Calculated properties

| Compound | Symmetry | System | Theory | Remark | Result | measured |
|---|---|---|---|---|---|---|
| trigonal SnBeP2 | P-3m1 | - | r2SCAN+rVV10 | - | density 3.84 g/cm³; decomposition energy ΔE_d (compound minus competing phases) 269 meV atom⁻¹; cohesion energy 3.64 eV per atom; density of states at the Fermi energy 0.14 per eV per atom | - |
| (11-20)-oriented hexagonal Zn2Mg4As2Te3 surface | P6_3/mmc | - | r2SCAN+rVV10 | - | γ_surf 0.67 J m⁻² | - |
| (0001)-oriented rhombohedral Zn3K14As6O surface | R-3 | - | r2SCAN+rVV10 | - | ionization potential (IP) 2.30 eV | - |
| B-tantalum pentoxide | - | - | r2SCAN+rVV10 | - | magnetic moment 0.00 μB/atom | - |
| rhombohedral SnScO2 | R-3m | - | DFT-r2SCAN | - | modulus of elasticity in shear 58 GPa; Young modulus 151 GPa | - |
| rhombohedral AuCa2N | R-3m | - | DFT-r2SCAN | - | formation enthalpy -0.91 eV per atom | - |
| cubic ZrY3N4 | Pm-3m | - | DFT-r2SCAN | - | E_surf for the lowest-energy termination of the most easily formed face 1.03 J m⁻²; WF of the most easily formed facet in its most stable termination 1.70 eV | - |
| triclinic Cd7Mg16Bi2Te23 | P1 | - | HSEsol | - | magnetic moment 0.00 μB/atom | - |
| orthorhombic Pt5Si3 | Pbam | - | DFT-r2SCAN | - | V/N 15.1 Å3/atom | - |
| monoclinic Na2N2H6Te | C2/m | - | G₀W₀@r2SCAN (with r2SCAN's spin-orbit coupling added) | - | calculated smallest direct gap from G0W0 with spin-orbit coupling 3.80 eV; calculated minimum direct gap minus fundamental gap from G0W0 with spin-orbit coupling 0.01 eV | - |
| (12-31)-oriented hexagonal Ni9Fe3Mg2P7 surface | P-6 | - | RPBE | - | RPBE ΔE_ads(*O) -0.22 eV; RPBE ΔE_ads(*C) 2.70 eV; RPBE adsorption energy of C relative to that of O 2.92 eV | - |
| orthorhombic ErHoB8 | Cmmm | - | r2SCAN+rVV10 | 4f moments left out | magnetic moment 0.00 μB/atom | - |
| (0001)-oriented trigonal Mg2BiTe2 surface | P-3m1 | - | r2SCAN+rVV10 | - | γ_surf 0.10 J m⁻² | - |
| (112)-oriented tetragonal SnMgLi2Se4 surface | I-42m | - | r2SCAN+rVV10 | - | γ_surf 0.67 J m⁻² | - |
| cubic double perovskite strontium aluminum tantalate | - | - | DFT-HSE06 | - | calculated minimum vertical gap between the valence and conduction bands 5.23 eV | - |
| Li2Mo2O7 | C2/c | (11-1) surface | r2SCAN+U+rVV10 | - | γ_surf 0.38 J m⁻² | - |
| Zn6SbIO12 | R-3 | - | r2SCAN+rVV10 | - | V/N 11.3 Å3/atom | - |
| monoclinic Al2CdCuSi3BN8 | Pc | - | DFT-HSE06 | - | magnetic moment 0.00 μB/atom | - |
| V2W3O14 | Cm | - | r2SCAN+D4 | - | formation enthalpy -2.35 eV per atom | - |
| cubic nickel beryllide | Pm-3m | - | DFT-r2SCAN | - | formation enthalpy -0.46 eV per atom | - |
| rhombohedral NdKTe2 | R-3m | - | DFT-HSE06 | 4f moments left out | magnetic moment 0.00 μB/atom | - |
| trigonal Pt6Ir2V | P-31m | - | DFT-r2SCAN | - | formation enthalpy -0.20 eV per atom | - |
| (101)-oriented tetragonal Ga2Fe surface | P4/mmm | - | DFT-r2SCAN | - | work function φ 4.51 eV | - |
| (11-21)-oriented hexagonal Zn3Ni2Y surface | P6/mmm | no spin | DFT-r2SCAN | - | γ_surf 1.59 J m⁻² | - |
| tetragonal MnV2B2 | P4/mbm | - | DFT-r2SCAN | - | V/N 9.2 Å3/atom | - |
| trigonal Cu2PbSiS4 | P3_121 | - | an optimally tuned hybrid (PBE-based) | - | optimally tuned α_SR 27.2 %; second central moment of the Wannier function used in the tuning procedure 0.72 Å² | - |
| ThIr2As | Cmcm | (010) surface | DFT-r2SCAN | - | adsorption energy of the undissociated CH4 molecule with the r²SCAN meta-GGA -0.18 eV | - |
| hexagonal InAu3 | P6_3/mmc | - | r2SCAN+rVV10 | - | V/N 18.1 Å3/atom | InAu3 (Pmmn): volume = 17.98 Å³/atom (diffraction) |
| hexagonal GaScZn2O5 | P6_3/mmc | - | DFT-r2SCAN | - | magnetic moment 0.00 μB/atom | - |
| monoclinic Ir2HgSe4 | P2_1/m | - | DFT-r2SCAN | - | formation enthalpy -0.28 eV per atom | - |
| Ca2Ta6C7 | P-3m1 | - | DFT-r2SCAN | - | formation enthalpy -0.52 eV per atom | - |
| Zr2TaSi | P42/n | (100) surface | DFT-r2SCAN | - | work function φ 3.48 eV | - |